[HSEsol] CdK2H4 (Pnma, no. 62): calculated least direct gap = 4.82 eV, calculated band gap with spin-orbit coupling = 4.77 eV, density = 2.61 g/cm³, energy above competing phases = -17 meV/atom
[HSE06] SnHgAg2Te2S2 (C2, no. 5): calculated least direct gap = 0.65 eV
[HSE06] Li2BeNb2O5 (R3m): calculated least direct gap = 2.59 eV, calculated band gap with spin-orbit coupling = 2.53 eV
[HSE06] Cu2SiSe3 (Imm2, no. 44): calculated least direct gap = 0.60 eV, calculated band gap with spin-orbit coupling = 0.51 eV
[HSE06] Ba2SrIn2O6 (I4/mmm): calculated least direct gap = 3.07 eV, calculated band gap with spin-orbit coupling = 2.24 eV, density = 6.28 g/cm³, energy above competing phases = 1 meV/atom
[HSE06] TaKN2 (R3, no. 146): calculated least direct gap = 2.84 eV [observed: TaKN2 (Pbca): band gap 2.5 eV (powder, diffuse reflectance)]
[HSE06] ZrSmO2N (Pmn21, no. 31) (remark: 4f levels left out): calculated least direct gap = 3.82 eV
[HSE06] ordered Cd0.25Zn0.75O (P3m1, no. 156): calculated least direct gap = 1.75 eV, calculated band gap with spin-orbit coupling = 1.74 eV, density = 5.97 g/cm³, energy above competing phases = 42 meV/atom [observed: Cd0.25Zn0.75O (alloy, P63mc): band gap 2.46 eV (film, near-band-edge luminescence)]
[r2SCAN+U] Al4NiBeO8 (P63mc, no. 186): calculated least direct gap = 4.56 eV
[HSE06] GaO2H2F (P21/c, no. 14): calculated least direct gap = 6.17 eV
[HSE06] GdBiV5O18P (P1, no. 1): calculated least direct gap = 4.07 eV
[HSE06] AlSrSi5O2N7 (P1, no. 1): calculated least direct gap = 5.21 eV, calculated band gap with spin-orbit coupling = 4.75 eV
[HSE06] TiScMgLuO6 (R-3, no. 148): calculated least direct gap = 4.93 eV
[r2SCANh] In3AsTe3 (Cm, no. 8): calculated least direct gap = 0.49 eV, density = 5.57 g/cm³, energy above competing phases = 12 meV/atom
[HSE06] GdHg11PSe4S7 (Pc): calculated least direct gap = 1.08 eV
[HSE06] YLaSrO4 (Pnma, no. 62): calculated least direct gap = 4.85 eV, calculated band gap with spin-orbit coupling = 4.84 eV
[HSE06] NbKrF7 (P21/c): calculated least direct gap = 5.49 eV
[HSE06+D3] Hg2SO3F4 (P21/c, no. 14): calculated least direct gap = 3.19 eV, calculated band gap with spin-orbit coupling = 3.13 eV, density = 6.66 g/cm³, energy above competing phases = 20 meV/atom
[r2SCAN] ZrTh3Li8Te12 (C2, no. 5): calculated least direct gap = 1.32 eV
[HSE06] Al2MgTe3Se (Aem2, no. 39): calculated least direct gap = 1.74 eV, calculated band gap with spin-orbit coupling = 1.61 eV
[HSE06] ordered Hg0.75Cd0.25O (C2, no. 5): calculated least direct gap = 2.19 eV, calculated band gap with spin-orbit coupling = 2.23 eV
[HSE06] Gd8PbO13 (R-3m, no. 166): calculated least direct gap = 3.26 eV
[HSE06] HfAg2O3 (P6322, no. 182): calculated least direct gap = 2.78 eV, calculated band gap with spin-orbit coupling = 2.73 eV
[HSE06] HfOSe (P4/nmm, no. 129): calculated least direct gap = 1.68 eV, calculated band gap with spin-orbit coupling = 1.45 eV